{"compound": "SnMn2F6", "space_group": "P-31m", "method": "DFT-r2SCAN", "calculated E_g [eV]": 2.63}
{"compound": "LaSb2 (lanthanum antimonide)", "space_group": "Cmmm, no. 65", "method": "r²SCAN-L", "remark": "doubtful: it includes the strain energy of another functional's geometry", "enthalpy of formation [eV atom⁻¹]": -0.92, "measured": "LaSb2 (Cmce): formation enthalpy -0.954 eV/atom (300 K, direct-reaction isoperibol calorimetry)"}
{"compound": "C4H5N2O3P", "space_group": "P2_1/c, no. 14", "method": "M05-2X", "calculated minimum vertical band gap [eV]": 7.282}
{"compound": "MgCdHg2Te4 (magnesium cadmium mercury telluride)", "space_group": "R3m, no. 160", "method": "DFT-HSE06", "calculated minimum vertical band gap [eV]": 0.709}
{"compound": "B2Br3I3", "space_group": "Pm, no. 6", "system": "at 6 GPa", "method": "DD-RSH-CAM", "calculated E_g [eV]": 3.65}
{"compound": "InAl5P3Sb3", "space_group": "P3m1, no. 156", "system": "(0001) in-plane biaxial strain of +0.8%", "method": "DFT-r2SCAN", "strain energy per atom [meV/atom]": 1.357, "average in-plane stress (σ_xx + σ_yy)/2 (tensile > 0) [GPa]": 1.076}
{"compound": "Si5Ge6C", "space_group": "Pm, no. 6", "method": "r²SCAN+SOC", "electronic density of states near the Fermi level (within about 0.4 eV) [states/eV per atom]": 0.054}
{"compound": "Rb2AuCuTe2 (rubidium gold copper telluride)", "space_group": "C2/m, no. 12", "method": "PET-OMat-S+D3(BJ) (machine-learned potential)", "Voigt–Reuss–Hill shear modulus [GPa]": 4.18, "VRH Young's modulus [GPa]": 11.45, "Poisson's ratio (Hill)": 0.369, "polycrystalline P-wave velocity [km s⁻¹]": 1.991, "aggregate shear-wave velocity V_S [km s⁻¹]": 0.906, "θ_D from the mean sound velocity [K]": 90.99}
{"compound": "Ti4RuAu", "space_group": "P4/mmm", "method": "DFT-PBEsol", "optical reflectivity at a wavelength of 589 nm [%]": 62.23, "index of refraction n for 589 nm light": 3.740, "extinction coefficient k at 589 nm": 4.140, "index of refraction n for 193 nm light": 1.169, "extinction coefficient k at 193 nm": 2.435}
{"compound": "Te4As3PSe2", "space_group": "Cm, no. 8", "system": "cell parameters taken from Te4As3PS2", "method": "MN12-SX", "calculated minimum vertical band gap [eV]": 0.755}
{"compound": "Hf-Pd-Au compound Hf2Pd3Au4", "space_group": "C2/m, no. 12", "system": "uniaxial strain ∥ [010]: +0.8%", "method": "GAM", "electronic density of states near the Fermi level (within about 0.2 eV) [states/eV per atom]": 0.367}
{"compound": "GaAl4N2As3", "space_group": "I-4m2, no. 119", "method": "DFT-HSE06", "calculated E_g [eV]": 0.00}
{"compound": "Hg2Cd2STe3", "space_group": "Pmmm, no. 47", "method": "HSE12s", "calculated E_g [eV]": 0.00}
{"compound": "W-Ta-Al compound WTa5Al2", "space_group": "P-4m2, no. 115", "method": "DFT-PBEsol", "calculated E_g [eV]": 0.00}
{"compound": "AgTlMnTe2 (silver thallium manganese telluride)", "space_group": "F222, no. 22", "method": "DFT-HSE06", "volume per atom [Å^3/atom]": 29.8}
{"compound": "Sc-Ru-Zn compound ScRuZn5", "space_group": "P4/mmm, no. 123", "method": "PET-OMat-S (machine-learned potential)", "Voigt–Reuss–Hill shear modulus [GPa]": 27.52, "VRH Young's modulus [GPa]": 73.95, "elastic tensor component C11 [GPa]": 130.4, "elastic tensor component C12 [GPa]": 24.58, "elastic tensor component C13 [GPa]": 76.70, "elastic tensor component C33 [GPa]": 104.7}
{"compound": "Ta-Ni-Al compound TaNi2Al3", "space_group": "P4/mmm, no. 123", "method": "PET-OMat-S (machine-learned potential)", "enthalpy of formation [eV atom⁻¹]": -0.53}
{"compound": "CsRbLi4As2", "space_group": "Pmm2", "method": "DFT-PBEsol", "volume per atom [Å^3/atom]": 25.3}
{"compound": "Mn-Rh-Au compound MnRhAu", "space_group": "P4/nmm, no. 129", "method": "PBEsol+SOC", "electronic density of states near the Fermi level (within about 0.2 eV) [states/eV per atom]": 0.815, "maximum atom-resolved spin moment [Bohr magnetons]": 3.484, "magnitude of the largest atomic orbital magnetic moment [Bohr magnetons]": 0.021}
{"compound": "Pt-Pb-Ga compound Pt2PbGa2", "space_group": "P6_3/mmc, no. 194", "method": "BEEF-vdW", "enthalpy of formation [eV atom⁻¹]": -0.42}
{"compound": "V-Sn-Pb compound V6SnPb", "space_group": "Pm-3, no. 200", "system": "cell parameters taken from V6AlSn", "method": "HISS", "remark": "doubtful: the cells may be in different spin or electronic states, so their differences needn't come from the stated change", "electronic density of states near the Fermi level (within about 0.2 eV) [states/eV per atom]": 0.598}
{"compound": "Nb-Pd-Au compound NbPd2Au", "space_group": "R-3m, no. 166", "system": "cell parameters taken from VPd2Au", "method": "DFT-PBEsol", "bulk modulus [GPa]": 268}
{"compound": "LiCe2OsO6", "space_group": "P21/c", "method": "DFT-PBEsol", "remark": "doubtful: the gap is so narrow that the bands may be crossed or inverted", "calculated E_g [eV]": 0.11}
{"compound": "Pd-Al compound Pd3Al", "space_group": "Pm-3m, no. 221", "method": "EAM (force field)", "Voigt–Reuss–Hill shear modulus [GPa]": 43.30, "VRH Young's modulus [GPa]": 118.7, "elastic tensor component C11 [GPa]": 188.6, "elastic tensor component C12 [GPa]": 135.0, "elastic tensor component C44 [GPa]": 59.71, "Poisson's ratio (Hill)": 0.371}